crystal	space group	system	functional	remark	result	expt.
GaIrTiMg	F-43m	-	r2SCAN meta-GGA	-	elastic constant C44 117.7 GPa; Poisson's ratio (Hill average) 0.327	-
ZrHf3N2S2	P3m1	-	DFT (PBEsol)	-	lowest optical phonon at the zone centre (negative if imaginary) 81.41 cm⁻¹; resistivity from phonons at 300 K (in the basal plane) 18.99 μΩ cm; resistivity from phonons at 300 K (along c) 44.89 μΩ cm; electron-phonon coupling constant λ 0.594; electrons' mean free path at 300 K 5.134 nm	-
TaPd2Pt	P4/mmm	-	HSE06 hybrid DFT	-	bulk modulus 244 GPa	-
InB3PSb3	Pmm2	-	r2SCAN meta-GGA	-	formation energy 0.23 eV per atom	-
GeSe	Cmc2_1	lattice parameters set to SiSe values	HSE06 hybrid DFT	-	computed smallest direct gap 1.468 eV	unstrained GeSe (orthorhombic layered, Pnma): smallest direct gap 1.21 eV (300 K, photoreflectance)
Li2BaMg2Ga2	R-3m	-	HSE06 hybrid DFT	-	bulk modulus 30 GPa	-
Mo2VS4	C2/m	-	r2SCAN meta-GGA	not the ground state	volume 16.5 Å³ per atom	volume 16.03 Å³/atom (diffraction)
AuNi4	C2/m	lattice parameters set to Pt4Au values	r2SCAN meta-GGA	-	mean distance to the nearest neighbour 2.559 Å; mean distance from the Ni site to its 12 nearest neighbours 2.756 Å	-
RuIn3	P42/mnm	+1.6% uniaxial strain along [110]	HSE06 hybrid DFT	-	computed band gap 0.55 eV	-
K6F4BrCl	C2/m	-	DFT (PBEsol)	-	bulk modulus 22 GPa	-
PbAgBr3	Pm	-	DFT (PBEsol)	-	computed smallest direct gap 2.137 eV	-
KScF4	P4/mmm	-	rev-vdW-DF2	doubtful	mean electron effective mass 3.25 electron masses	-
SrInFeF6	P3m1	-	HSE06 hybrid DFT	without LO-TO splitting	highest zone-center phonon frequency 521 cm⁻¹	-
Zn2STe	P3m1	-2.4% (11-20) biaxial strain	HSE06 hybrid DFT	without LO-TO splitting	highest zone-center phonon frequency 341 cm⁻¹	-
In4Sb3P	Cm	-	HISS	-	volume 31.8 Å³ per atom	-
CuGePSe	R3m	-	DFT (PBEsol)	-	formation energy -0.15 eV per atom	-
InLuS2	P6_3/mmc	lattice parameters set to ScInS2 values	DFT (PBEsol)	-	computed smallest direct gap 1.565 eV	-
Ca2SeS	R-3m	-	r2SCAN meta-GGA	-	lattice constant a 4.110 Å; lattice constant c 20.16 Å; density 3.229 g/cm³; mean distance to the nearest neighbour 2.891 Å; mean distance from S to its 6 nearest neighbours 2.874 Å	-
CuCaSr2	P4mm	-	DFT (PBEsol)	-	formation energy 0.05 eV per atom	-
Be2Li3NaTeS3	Cm	-	HSE06 hybrid DFT	-	mean distance from S to its 2 nearest neighbours 2.106 Å; mean distance from Te to its 2 nearest neighbours 2.536 Å	-
BiAu4In4Sb3	P-43m	-	DFT-LDA	-	lowest optical phonon at the zone centre (negative if imaginary) 36.15 cm⁻¹	-
Cd3Ni2Pd	P4/mmm	-	DFT (PBEsol)	-	volume 15.1 Å³ per atom	-
Ca2Ga4Se5S3	P1	-	DFT (PBEsol)	-	hole mass (harmonic mean over directions) 0.604 m_e; shear modulus (Hill average) 23.02 GPa; Young's modulus (Hill average) 57.77 GPa; highest zone-centre vibration of the computed cell 362.7 cm⁻¹; energy of mixing from CaGa2S4 and CaGa2Se4 in the Cccm structure 6.835 meV/atom; Poisson's ratio (Hill average) 0.255	-
Hg4SeTe3	Pm	-	HSE06 hybrid DFT	-	computed band gap 0.00 eV	-